Formula; Symmetry; System; expt.; Functional; Remark; Result
In2Ga2Se3Te; P1; under +1% of biaxial strain in the (100) plane (on the ordered crystal's own axes); -; B3LYP; -; "calculated largest gap near E_F 1.163 eV; calculated energy separation between the highest filled and lowest empty states 1.163 eV"
Zr3C2N; P-31m; oxygen replacing carbon (site 1 of 3), on 1 of 12 sublattice sites; -; PBEsol; -; "unit-cell parameter a 5.590 Å; c 5.490 Å; average distance from the impurity site to the 6 nearest atoms 2.363 Å; volume change per atom -0.312 %"
titanium iridium oxide (TiIrO4); Cmmm; aluminum replacing iridium, on 1 of 4 sublattice sites; -; PET-OMAD-S (machine-learned potential); -; ΔE_sub -5.69 eV
ordered In0.5Al1.5O3; R3; neutral indium antisite on the aluminum site (site 1 of 3), 40-site supercell; -; PBEsol; -; "calculated largest gap near E_F 3.466 eV; calculated energy separation between the highest filled and lowest empty states 3.466 eV"
gamma-CuBr; F-43m; (110) surface, 10.1 Å film; -; revPBE; doubtful: it includes the strain energy of another functional's geometry; E_surf -0.03 J/m²
W2Mo3; C2/m; (100) surface, 10.5 Å film; -; PBEsol; -; E_surf 3.61 J/m²
LuTlPI; R3m; -; -; HSE06@PBE; -; calculated minimum direct energy gap 3.112 eV
Mg3Zn5O8; P3m1; La substituting for Mg (site 1 of 3), 1 in 9; -; PBEsol; -; ΔE_sub 0.09 eV
Ru-Pt compound Ru2Pt; Immm; neutral ruthenium vacancy, 27-site supercell; -; r2SCAN; -; density of electronic states g(E) within roughly 0.4 eV on either side of the Fermi level 0.999 states/eV per atom
Cs2GeCl6 (cesium hexachlorogermanate); -; (111)-oriented slab, thickness: approx. 11 Å; -; LDA; -; VBM depth below vacuum 6.70 eV
VSi2 (vanadium disilicide); Fddd; (0 0 1)-oriented surface, 8.3 Å thick; -; LDA; -; density of electronic states g(E) within roughly 0.2 eV on either side of the Fermi level 0.854 states/eV per atom
Hg3ZnSe2Te2; Cm; (0 1 0)-oriented surface, 8.7 Å thick; -; WC; -; electron affinity 4.04 eV
2H-CuAlO2; P63/mmc; (11-20) surface, 7.2 Å film; -; PBEsol; -; electron affinity 3.35 eV
Ni-Ag-In compound NiAgIn3; P3m1; (11-20)-oriented surface, 9.3 Å thick; -; PET-OMat-S (machine-learned potential); -; E_surf 0.57 J/m²
magnesium cadmium zinc telluride (MgCdZn2Te4); Cm; (0 1 0)-oriented surface, 4.5 Å thick; -; WC; -; VBM depth below vacuum 5.56 eV
sodalite-type tetracalcium trialuminate; -; nitrogen replacing oxygen (4-fold site), on 1 of 26 sublattice sites; -; vdW-DF; doubtful; M_tot per cell 1 μB
half-Heusler LiMgAs; -; (1 1 0)-oriented surface, 4.4 Å thick; -; r2SCAN; -; VBM depth below vacuum 4.66 eV
1T-HfS2; P-3m1; -; band gap = 1.99 eV (1T, CdI2-type, 300 K, optical absorption); PBE; -; calculated electronic band gap 1.03 eV
FeCu; P4/mmm; -; -; PW91; -; "v_L (polycrystal) 5.132 km/s; transverse acoustic velocity v_T in polycrystalline form 2.533 km/s; Debye characteristic temperature from elastic data 370.1 K"
C (carbon); Fd-3m; (1 1 1)-oriented surface, 8.2-Å-thick slab passivated with hydrogen; -; PBE; -; VBM depth below vacuum 3.59 eV
barium strontium platinum antimonide (Ba2SrPt3Sb3); R32; -; -; PBEsol; -; "unit-cell parameter a 7.843 Å; c 14.20 Å"
O3-NaCoO2; R-3m; (11-20) surface, 8.8 Å film; -; PBE; -; workfunction 3.34 eV
ordered CdTe0.25S0.75; P-43m; -; -; PBE; -; "calculated density 4.917 g/cm^3; average nearest-neighbour interatomic distance 2.622 Å; unit-cell parameter a 6.104 Å; average distance between Te and its 4 nearest neighbours 2.791 Å; average distance between S and its 4 nearest neighbours 2.598 Å"
GaTa4Se8; F-43m; (001) surface, 10.3 Å film; -; PBE; doubtful: it includes the strain energy of another functional's geometry; E_surf 0.27 J/m²
ordered Sn1.5Ge1.5N4; R3; neutral germanium vacancy, 28-atom cell, μ_i = μ_i(pure element); -; PBEsol; doubtful: it includes the strain energy of another functional's geometry; energy of formation 6.67 eV
titanium tin selenide (TiSnSe4); P2/m; free-standing 2D crystal, 2L; -; LDA; -; workfunction 5.77 eV
copper hafnium phosphide (Cu2HfP2); P-3m1; -; a = 3.799, c = 6.16 Å (powder); PBEsol; -; "unit-cell parameter a 3.770 Å; c 6.084 Å; calculated density 8.151 g/cm^3; average nearest-neighbour interatomic distance 2.357 Å; minimum interatomic distance 2.284 Å"
ordered PtS1.5Te0.5; -; free-standing 2D crystal; -; HSEsol; doubtful; electron affinity 4.77 eV
Fe2Co3Ag3; P4mm; Ni substituting for Fe (4-fold site), 12.5% Ni; -; PBEsol; -; "unit-cell parameter a 3.816 Å; c 7.178 Å; average distance from the impurity site to the 4 nearest atoms 2.399 Å; volume change per atom -0.221 %"
W2S2SeTe; P3m1; Mo substituting for W (next to 3 S and 3 Te), 1 in 8; -; r2SCAN+D3(BJ); -; ΔE_sub -0.48 eV
mercury aluminum sulfide (Hg3Al2S6); R3; magnesium replacing aluminum (site 1 of 2), on 1 of 6 sublattice sites; -; r2SCAN; -; ΔE_sub 0.73 eV
L12 MnNi3; Pm-3m; (111) surface, 8.2 Å film; -; PBEsol; -; "density of electronic states g(E) within roughly 0.2 eV on either side of the Fermi level 1.134 states/eV per atom; degree of spin polarisation around E_F -25.59 %; largest on-site spin moment 3.633 μB"